{"compound": "MnPd5As", "space_group": "P4/mmm", "system": "Si substituting for As, 1 in 4", "method": "GGA-PBEsol", "energy of substitution [eV]": -0.83}
{"compound": "PbGeP2O8", "space_group": "C2/c", "system": "Si substituting for Ge, 1 in 4", "method": "vdW-DF3-opt1", "theoretical maximum bandgap in the neighbourhood of the Fermi energy [eV]": 4.127, "theoretical E_LUMO − E_HOMO [eV]": 4.127}
{"compound": "ilmenite-type ZnSiO3", "space_group": "R-3", "system": "Sb substituting for Zn, 1 in 8", "method": "GGA-PBEsol", "theoretical maximum bandgap in the neighbourhood of the Fermi energy [eV]": 2.537, "theoretical E_LUMO − E_HOMO [eV]": 0.000}
{"compound": "UNiB4", "space_group": "I4/mmm", "method": "GGA-PBEsol", "density of states within about 0.4 eV of the Fermi energy [states/eV per atom]": 0.957, "spin polarisation of the electronic states near the Fermi level [%]": 26.35, "largest on-site spin moment [Bohr magnetons]": 0.805}
{"compound": "TiVGe (titanium vanadium germanide)", "space_group": "#129", "system": "(101) facet, thickness t = 9.5 Å", "method": "GGA-PBEsol", "surface energy γ [J/m2]": 2.87}
{"compound": "LaNi3Zn2 intermetallic", "system": "(110) slab, ≈12-Å-thick layer, indices in the ordered crystal's lattice basis", "method": "HSE12", "WF [eV]": 3.44}
{"compound": "perovskite YGaO3", "method": "DD-RSH-CAM", "theoretical maximum bandgap in the neighbourhood of the Fermi energy [eV]": 6.936, "theoretical E_LUMO − E_HOMO [eV]": 6.936}
{"compound": "ZrTiAg", "system": "(101) film, about 10 Å thick, with Zn for the outermost Ag", "method": "optB88-vdW", "WF [eV]": 3.35}
{"compound": "Zr2Ti3N5 (zirconium titanium nitride)", "space_group": "#71", "system": "(010) facet, thickness t = 6.6 Å", "method": "SG4", "remark": "doubtful", "density of states within about 0.2 eV of the Fermi energy [states/eV per atom]": 0.463}
{"compound": "Ta2WSe4Te2", "space_group": "#156", "method": "rVV10", "remark": "doubtful: the cell's symmetry or starting geometry may have kept it from a lower structure", "density of states within about 0.4 eV of the Fermi energy [states/eV per atom]": 0.610}
{"compound": "KNaLi2S2 (potassium sodium lithium sulfide)", "space_group": "#99", "system": "Ba(K), substitution level 1/4", "method": "r²SCAN", "energy of substitution [eV]": 0.59}
{"compound": "CsCl-type CaPd", "method": "r²SCAN", "density of states within about 0.4 eV of the Fermi energy [states/eV per atom]": 0.344}
{"compound": "YbHg2 intermetallic", "space_group": "#191", "method": "r²SCAN", "V/N [Å³/atom]": 24.2, "measured": "YbHg2 (P-3m1): volume = 24.45 Å³/atom (diffraction)"}
{"compound": "Sc4Sn2N (scandium tin nitride)", "space_group": "#139", "method": "r2SCAN+D3(BJ)", "V/N [Å³/atom]": 20.1}
{"compound": "Ti2In5 intermetallic", "system": "(100) slab, thickness ≈ 10 Å, Cd substituted for the outermost In", "method": "HSE12s", "net spin moment [μ_B/atom]": 0.45}
{"compound": "Ir2In3 intermetallic", "space_group": "#164", "method": "LDA", "V/N [Å³/atom]": 19.0}
{"compound": "Fe3Pt4PdNi4 intermetallic", "space_group": "#6", "system": "Pt(Ni)^{0} (next to 4 Fe, 2 Ni, 2 Pd and 4 Pt), vs. pure elements, 24 atoms/cell", "method": "PET-OMat-S (machine-learned potential)", "ΔE_f [eV]": -0.04}
{"compound": "Au2SnBi2 intermetallic", "space_group": "#2", "system": "Cd(Au) (7-fold site), substitution level 1/12", "method": "GGA-PBEsol", "energy of substitution [eV]": 0.42}
{"compound": "Nb3V2CN4", "space_group": "P3m1", "system": "neutral Nb-on-V antisite (next to 3 C and 3 N), 40-atom cell, from the pure elements", "method": "GGA-PBEsol", "ΔE_f [eV]": -0.03}
{"compound": "Cs3AuGe4 (cesium gold germanide)", "space_group": "#59", "method": "vdW-DF3-opt1", "remark": "doubtful: it includes the strain energy of another functional's geometry", "formation enthalpy [eV atom⁻¹]": -0.33}
{"compound": "La2PtPdP2", "space_group": "P-6m2", "system": "neutral Ar interstitial, 24-atom cell", "method": "SOGGA", "density of states within about 0.4 eV of the Fermi energy [states/eV per atom]": 0.350}
{"compound": "Mn2AlSi (manganese aluminum silicide)", "space_group": "#123", "method": "LDA", "net spin moment [μ_B/atom]": 0.64}
{"compound": "MnCuGa intermetallic", "space_group": "#194", "system": "(10-10) facet, thickness t = 10.6 Å", "method": "GGA-PBEsol", "WF [eV]": 4.73}
{"compound": "Co2CuAl2", "space_group": "I4/mmm", "system": "neutral Co-on-Al antisite, 25-atom cell", "method": "TM", "density of states within about 0.4 eV of the Fermi energy [states/eV per atom]": 0.707, "spin polarisation of the electronic states near the Fermi level [%]": -51.72, "M_tot per cell [Bohr magnetons]": 14.66, "largest on-site spin moment [Bohr magnetons]": 1.651}